Calculated properties

DFT-r2SCAN predicts that CuHf15O32 in P1 has a density of 10.13 g/cm³, a ΔE vs. competing phases of 66 meV per atom and a cohesive energy of 7.49 eV/atom.
the study of a defect (r²SCAN+rVV10, against HSE06's band edges, with one trapped carrier's self-interaction removed) predicts that a Cu-on-Cd substitution in AlAsCdSe in R3m has an energy of formation of the defect with the Fermi energy at the gap centre, in the growth limit that favours it of 0.58 eV.
RPBE gives the (112) surface of Ag6ZnGa in P4/mmm (remark: on (112), next to Ag and Ga) an activation barrier E_a for O₂(ads) dissociation calculated with the RPBE functional of 0.11 eV and a final-state energy E_FS for O₂ dissociation (adjacent fragments, RPBE) of -2.14 eV.
r²SCAN+U gives ScGa3O6 in R3 a volume of 10.1 Å³ per atom.
r²SCAN+rVV10 gives Nb₃O₂₄Sc₁₁ in P1 a volume of 11.3 Å³ per atom.
In experiments on Ga9Ni13 (C2/m), the volume is 12.32 Å³/atom (diffraction). DFT-r2SCAN predicts that Ga₉Ni₁₃ in C2/m has a volume of 11.9 Å³ per atom.
DFT-r2SCAN gives CrN₁₂Ta₁₁ in C2 a formation energy per atom of -1.25 eV/atom.
r²SCAN+rVV10 gives Cs3(O2)2 in Fdd2 (remark: the magnetic order is undecided) a maximum on-site magnetic moment of 0.19 Bohr magnetons, a magnetisation μ_0M of 0.07 T and an energy change from FM to the most stable non-FM ordering of 1 meV per magnetic atom.
DFT-r2SCAN predicts that the (001) surface of MgAl(HPO4)(PO4)·2H2O in P21 has an IP of 8.07 eV.
When Br3Sm (rhombic, Cmcm) is measured, the density is 5.4 g/cm³. r²SCAN+rVV10 predicts that Br₃Sm in Cmcm (without spin polarization) has a density of 5.56 g/cm³.
HSE06, as a correction to r²SCAN+rVV10 predicts that the (010) facet of cobaltite (AsCoS) has an ionization potential from the HSE06 hybrid functional of 6.01 eV and a HSE06 electron affinity of 4.25 eV.
DFT-r2SCAN gives Cu at an interstitial site in B₈GaNi₉ in Cmcm (remark: with one B atom pushed out of its site) a lattice volume expansion due to a single copper interstitial of 14.3 Å3.
r²SCAN+U+rVV10 gives Mo₃O₈Zn₂ (0001) in P6₃mc (remark: may be polar) a surface energy γ of 1.27 J/m2.
DFT-r2SCAN gives CdGeRb (100) in P2₁/c a work function of 2.13 eV.
the study of adsorption in HSE06+D4 (starting from r²SCAN+rVV10's structures) gives the (10-1) surface of HgIn4Te3 in P2/c an E_ads of CO (HSE06+D4) of -0.17 eV.
Experimentally, Ni (Fm-3m) has a saturation moment per atom of 0.6 μB (fcc). DFT-r2SCAN predicts that fcc Ni has a total magnetic moment per atom of 0.74 Bohr magnetons per atom.
DFT-r2SCAN predicts that Ag₃Pd₆Sb in P2₁/m has a H adsorption energy (r2SCAN) of -0.63 eV, a S adsorption energy (r2SCAN) of -1.351 eV and an E_ads(H) − E_ads(S) (r2SCAN) of 0.72 eV.
DFT-r2SCAN predicts that BaN₂Ti (001) in P4/nmm has an IP of 1.78 eV.
Experiment gives S3Ti (P21/m) a volume of 18.12 Å³/atom (293 K, diffraction). r²SCAN+rVV10 predicts that S₃Ti in P2₁/m has a volume of 18.6 Å³ per atom.
DFT-r2SCAN predicts that ScSnTi in I4/mmm has an elastic shear modulus of 40 GPa and a Young's modulus of elasticity of 104 GPa.
r²SCAN+rVV10 gives C₃Cs₂O₉Sr₂ in I2₁3 a volume of 15.5 Å³ per atom.
r²SCAN+rVV10 predicts that InScSe₃ in Cmc2₁ has an area-normalized exfoliation energy of 16.9 meV/Å^2 and an exfoliation energy without dispersion correction of 3.65 meV/Å^2.
DFT-r2SCAN predicts that the (10-10) surface of YCo3Ga2 in P6/mmm has a H adsorption energy (r2SCAN) of -1.05 eV, an O adsorption energy (r2SCAN) of -2.58 eV and an E_ads(H) − E_ads(O) (r2SCAN) of 1.53 eV.
DFT-r2SCAN gives CoFe₃Ga (11-26) in R-3m a work function of 4.18 eV.